First-principles data

Q: What does r²SCAN give for InGa2AlP4 [P3m1, trigonal]?
A: The lattice constant a is 3.925 Å and the lattice constant c is 12.98 Å.

Task: estimate the HSE12s result for a neutral missing Al atom in CuAl2Se4 [P-42m, tetragonal] (calculated in a cell of 28 atoms) (remark: doubtful: the average over energy may be far from the value at the Fermi level itself, and can even change the other way).
Answer: density of states within about 0.4 eV of the Fermi level 0.375 states/eV per atom

Q: What does r²SCAN give for Ca2Cu4GeAs3 [P-4m2, tetragonal]?
A: The lattice constant a is 4.095 Å and the lattice constant c is 10.38 Å.

Task: estimate the r²SCAN result for V3Mo3Si2 (10-10) [R32, rhombohedral] (film thickness 7.8 Å).
Answer: surface energy 2.96 J/m2

Q: What does LDA give for a neutral missing Ru atom in MgVRuCo [F-43m, cubic] (32-atom supercell, elemental reference states) (remark: doubtful: it includes the strain energy of another functional's geometry)?
A: The defect formation energy is 1.71 eV.

Task: estimate the r2SCAN+rVV10 result for Li substituting for Sb in Sb2Se2Te [R-3m] (1 in 26).
Answer: lattice constant a 4.099 Å, lattice constant c 29.57 Å, mean distance from the doped site to its 6 nearest neighbours 3.014 Å and change in volume per atom -1.174 %

Task: estimate the LC-ωPBE result for P incorporated on the O sublattice in β-BeO (1 in every 16 substituted).
Answer: calculated gap between filled and empty levels 7.687 eV, net spin moment of the cell 1 μB and largest spin moment on one atom 0.369 μB

Q: What does MACE-MPA-0 (machine-learned potential) give for Mg2SiO4 (001) [Fddd, orthorhombic] (film thickness 13.5 Å)?
A: The surface energy is 1.11 J/m2.

Q: What does CAM-B3LYP give for Cu2CdSnSe3Te [Cm, monoclinic] (remark: doubtful)?
A: The calculated widest gap near the Fermi level is 3.016 eV.

Task: estimate the r²SCAN result for WRuCu2 [P4/mmm, tetragonal].
Answer: density of states within about 0.4 eV of the Fermi level 0.665 states/eV per atom, shear modulus (Hill average) 74.42 GPa, Young's modulus (Hill average) 202.4 GPa, elastic constant C11 329.2 GPa, elastic constant C12 259.8 GPa and elastic constant C13 191.1 GPa

Task: estimate the PBEsol result for ScZr4In5 (101) [P4/mmm, tetragonal] (film thickness 9.3 Å).
Answer: work function 3.77 eV

Task: estimate the PBEsol result for Rb2ZrBr3Cl3 [Fmm2, orthorhombic] (remark: doubtful: the cell and its end members may not have kept one structure).
Answer: energy of mixing from Rb2ZrBr6 and Rb2ZrCl6 in the Fm-3m structure 2.743 meV/atom

Task: estimate the PBEsol result for V3N2 (0001) [R-3c, rhombohedral] (film thickness 7.1 Å).
Answer: work function 5.24 eV

Q: What does vdW-DF-C09 give for TiSiO4 [P63mc] (remark: doubtful: it includes the strain energy of another functional's geometry)?
A: The energy of mixing from SiO2 and TiO2 in the P63/mmc structure is -18.45 meV/atom.

Task: estimate the LDA result for Ta8Sn (110) [I4/mmm, tetragonal] (film thickness 6.9 Å).
Answer: density of states within about 0.2 eV of the Fermi level 1.436 states/eV per atom

Task: estimate the RPA@r2SCAN result for AuCuAg2 [P4/mmm, tetragonal] (remark: doubtful: the cell and its end members may not have kept one structure).
Answer: energy of mixing from AuCu3 and AuAg3 in the Pm-3m structure 37.41 meV/atom

Task: estimate the r²SCAN result for the (11-20) surface of SrHfP2 [R3m] (9.6 Å film) (remark: doubtful: the gap is so narrow that the bands may be crossed or inverted).
Answer: calculated band gap 0.06 eV

Task: estimate the r²SCAN result for HfRh4Zn2Si [P4/mmm, tetragonal].
Answer: lattice constant a 4.177 Å and lattice constant c 6.381 Å

Q: What does mBEEF give for PtSeTe (010) [P21/m, monoclinic] (film thickness 5.9 Å)?
A: The work function is 5.39 eV.

Task: estimate the PBEsol result for a two-dimensional crystal of In6Ga2TeSe7 (remark: doubtful).
Answer: ionization energy 5.83 eV

Q: What does HSE12s+SOC give for MgZrSb (001) [I4/mmm, tetragonal] (film thickness 7.4 Å)?
A: The work function is 3.43 eV.

Q: What does HSE06 give for Pb5STe4 (11-20) [R-3m, rhombohedral] (film thickness 6.7 Å)?
A: The surface energy is 0.45 J/m2.

Task: estimate the r2SCAN+rVV10 result for neutral N in an interstitial position in NbWGeSi3 [P4mm, tetragonal] (calculated in a cell of 24 atoms).
Answer: density of states within about 0.4 eV of the Fermi level 0.304 states/eV per atom

Q: What does HSE06 give for HfTa2Si2 [P4/mbm]?
A: The volume is 16.2 Å³/atom.

Task: estimate the HSE06 result for RhCu4Zn5 (110) [P4/mmm, tetragonal] (film thickness 4.2 Å).
Answer: work function 4.46 eV

Experimentally, UAsS (P4/nmm) has a volume of 20.41 Å³/atom (diffraction).
Task: estimate the rVV10 result for UAsS [P4/nmm, tetragonal].
Answer: volume 21.5 Å³/atom

Q: What does r²SCAN give for a neutral Nb antisite on the Al site (site 2 of 4) in Hf3NbAl8 [R3m, rhombohedral] (calculated in a cell of 48 atoms)?
A: The density of states within about 0.4 eV of the Fermi level is 0.388 states/eV per atom.

Q: What does r²SCAN give for Sc substituting for Hf in HfRu3C [Pm-3m] (1 in 8)?
A: The substitution energy is 0.10 eV.

Q: What does r²SCAN give for a neutral missing Ga atom in CuInGa4O8 [F-43m, cubic] (28-atom supercell, elemental reference states)?
A: The defect formation energy is 5.01 eV.

Task: estimate the HISS result for Ga incorporated on the Al sublattice (site 2 of 2) in La12AgAl3 [P4/mmm, tetragonal] (1 in every 6 substituted).
Answer: density of states within about 0.4 eV of the Fermi level 0.976 states/eV per atom

Q: What does HSE06 give for a neutral missing Te atom in Nb5Te [Cmmm, orthorhombic] (supercell size: 24 atoms, chemical potential limit: Nb-rich) (remark: doubtful: it includes the strain energy of another functional's geometry)?
A: The defect formation energy is 3.20 eV.

Task: estimate the PBEsol result for the (100) surface of YPt2Cu2 [I4/mmm] (5.6 Å film).
Answer: surface energy 1.69 J/m2